B2Hf2HgTe (P-3m1) by r²SCAN+rVV10 → hyperbolic bandwidth 0.27 eV, CIELAB chroma C*ab 5, L* colour parameter 77, red–green coordinate a* 3, CIELAB yellow-blue coordinate b* 5, lowest of the three principal plasma energies 0.76 eV
Lu4N2Se3 (C2/m) by r²SCAN+rVV10 → electron density-of-states effective mass 1.62 m_e, electron effective mass in the lightest direction 0.34 m_e, largest principal value of the conduction-band effective mass tensor 4.12 m_e, CB to CB+1 separation ΔE at the CBM k-point 1.58 eV, m*_DOS,h 1.07 m_e, effective hole mass mh* along the direction of smallest mass 0.30 m_e
monoclinic lanthanum niobate by r2SCAN → compression modulus 102 GPa; vs measured: bulk modulus 111 GPa (high-pressure study to 3.3 GPa)
full-Heusler BiPd2Y, compare: mixture by LDA → DFT-LDA bandgap Eg 0.00 eV
Cs2LiO4P (Cmc21) by r²SCAN+rVV10 → ρ 4.44 g/cm3, signed distance to the hull of all other phases (positive above) -21 meV atom⁻¹, E_coh 4.77 eV/atom
molybdenum diphosphide (Cmc21) by r²SCAN+rVV10, from the Fermi surface → average Drude plasma frequency 2.10 eV
Na2O3Ti (C2/m) by HSE06 (remark: without LO-TO splitting) → highest-frequency Γ mode without LO–TO splitting 650 cm⁻¹
Al2As3Na3 (Cmcm) by r2SCAN → total magnetic moment per atom 0.00 μB per atom
PtPS (P21/c) by HSE06 → computed smallest direct gap 2.19 eV
IrKS2 (R-3m), temperature: 300 by r2SCAN → lattice thermal conductivity along the most conductive direction at 300 K (BTE, r2SCAN) 18.86 W/(m K), r2SCAN phonon thermal conductivity κph in the direction of poorest heat conduction at 300 K 3.71 W/(m K), lattice thermal conductivity anisotropy κ_max/κ_min at 300 K (r2SCAN) 5.1, direction-averaged phonon thermal conductivity of the isotopically pure crystal at 300 K from the Boltzmann transport equation with r2SCAN 14.01 W/(m K), r2SCAN average phonon linewidth-to-frequency ratio at 300 K 0.8 %, r2SCAN BTE coherent share of κ_lat at 300 K 0.0 %
CsAg3TiS4 (P-43m) by r²SCAN+rVV10 → total magnetic moment per atom 0.00 μB per atom
InRuSc2 (Fm-3m) by r²SCAN, from the Fermi surface → average Drude plasma frequency 4.50 eV